Computed values

compound  symmetry  system  functional  remark  result  experiment
NaCu2O2  Pnma, orthorhombic  -  r2SCAN  -  maximum local magnetic moment 0.60 μB; μ_0M_s 0.00 T; energy change from FM to the most stable non-FM ordering -5 meV per magnetic atom  ordered moment 0.64 μB (isostructural to LiCu2O2, for Cu, quoted from earlier work)
Ca4MgFe8O17  P1, triclinic  (1 1 1)-oriented surface  r2SCAN+U+rVV10  -  γ_surf 1.29 J m-2  -
orthorhombic neodymium chromite  -  element: Cr  PBEsol+U+V (U and V by linear response)  4f moments left out  PBEsol+U+V max. site moment 2.45 μB  -
Ti3CuS  Cmcm, orthorhombic  elements: metals  r2SCAN  -  lowest antisite pair formation energy 1.19 eV  -
hexagonal InGaO3  -  (10-11)-oriented surface  r2SCAN+rVV10  -  γ_surf 1.63 J m-2  -
gallium(III) telluride  Cc, monoclinic  -  DD-r2SCANH with spin-orbit coupling  -  difference between the lowest direct and fundamental band gaps (E_dir − E_g) in DD-r2SCANH 0.17 eV  -
Li2O  Fm-3m  (110) surface, atoms: as cut  band alignment in G0W0 (on r2SCAN's bands)  -  G0W0 ionization potential 7.49 eV; electron affinity χ at the G_0W_0 level -0.71 eV  -
Pd5InP  P4/mmm, tetragonal  -  r2SCAN  -  K_0 171 GPa  -
Ta6S  P-1, triclinic  -  r2SCAN  -  magnetic moment per atom 0.00 μ_B/atom  -
Bi2Ti4O11  C2/m  -  HSE06+D3  -  magnetic moment per atom 0.00 μ_B/atom  -
magnesium triflate  R-3, rhombohedral  -  r2SCAN+rVV10  -  calculated E_g 7.69 eV  -
HfTa2N4  Cmcm, orthorhombic  -  r2SCAN  -  formation enthalpy -1.45 eV per atom  -
In4GeTe4  I-4, tetragonal  neutral tellurium vacancy defect (VTe), Te-rich  r2SCAN+rVV10  -  defect formation enthalpy ΔH_f 2.31 eV  -
silver molybdate  P-1, triclinic  -  the study of doping limits (r2SCAN, against HSE06's band edges)  -  n-type pinning energy below the CBM 1.00 eV; p-type pinning energy relative to the VBM 0.96 eV  -
SrSnGeO5  P-1, triclinic  (1 1 0)-oriented surface  r2SCAN+rVV10  -  VBM depth below vacuum (semi-local functional) 7.06 eV; electron affinity (semilocal DFT) 3.75 eV  -
CdInAlS4  I-4, tetragonal  -  r2SCAN+rVV10  -  K_0 40 GPa  -
Ba3Fe2O6  I4/mmm, tetragonal  -  r2SCAN+U  -  G 49 GPa; Young's modulus of elasticity 127 GPa  -
B2 CaPd  -  -  r2SCAN  -  G 23 GPa; Young's modulus of elasticity 61 GPa  -
Ru4ZnP2  Pnma, orthorhombic  (1 0 0)-oriented surface  RPBE  -  work function Φ 4.45 eV  -
Hf36In18BN18  Cm, monoclinic  spin-paired calculation  r2SCAN  -  mass density 11.88 g/cc; cohesive energy E_c 6.10 eV per atom; D(E_F) 0.335 per eV per atom  -
Sn7TeI12  R-3, rhombohedral  -  the study of doping limits (r2SCAN+rVV10, against HSE06's band edges)  -  n-type pinning energy below the CBM 1.012 eV; p-type pinning energy relative to the VBM 0.17 eV  -
HfTa3C4  Pm-3m, cubic  (1 0 0)-oriented surface  r2SCAN  -  γ_surf 1.71 J m-2  -
Cu4Au5  I4/mmm, tetragonal  (3 0 1)-oriented surface  r2SCAN  -  γ_surf 1.07 J m-2  -
WN2  P6422  temperature: 300  PET-MAD, anharmonic (SCPH), on a structure that the potential relaxed and DFT didn't  -  minimum static SCPH frequency in the supercell at 300 K with a machine-learning interatomic potential -27 cm⁻¹; lowest cell-doubling ω_static (SCPH, 300 K, MLIP) -27 cm⁻¹; SCPH anharmonicity parameter σ at T = 300 K with quantum nuclear motion, using a machine-learning interatomic potential 0.28; onset temperature of phonon stability (SCPH, ML potential) 640 K; MLIP-based SCPH anharmonicity σ at T = 300 K excluding zero-point fluctuations 0.30  -